First-principles data

At the HSE06@PBE level, the (010) surface of In2GaAl2P5 (Cm) (6.0 Å film) shows a computed energy gap of 1.3 eV. At the DFT (r2SCAN) level, TaVNbWO₈ (Imm2) shows a computed energy gap of 0.0 eV. At the DFT-PBE level, Na12O4BrClI2 (I4/mmm) shows a computed energy gap of 1.9 eV. According to PBEsol0, PZT 50/50 (Pb₂ZrTiO₆) (Pmm2) has a computed energy gap of 4.4 eV. At the DFT-PBEsol level, the (112̄0) surface of ordered Mg₀.₅Zn₀.₅O (P3m1) (film thickness 9.8 Å) shows a computed energy gap of 2.1 eV. In experiments on Mg0.5Zn0.5O (alloy), the band gap is 4.5 eV (film). According to DFT (LDA), a sheet of delta-GaSe (P63mc) (1 layer) has a computed energy gap of 1.9 eV. Experiment gives GaSe (P63mc) a band gap of 3.0 eV (film, 2 layers, 77 K, scanning tunnelling spectroscopy). According to DFT-PBE, the (10-10) surface of ScVC2 (R-3m) (3.5 Å film) has a computed energy gap of 0.0 eV. According to PBE0@PBE, the (001) surface of tetragonal germanium dioxide (film thickness 7.2 Å) has a computed energy gap of 3.1 eV. In the lab, bulk GeO2 (rutile, P42/mnm) shows a band gap of 4.68 eV.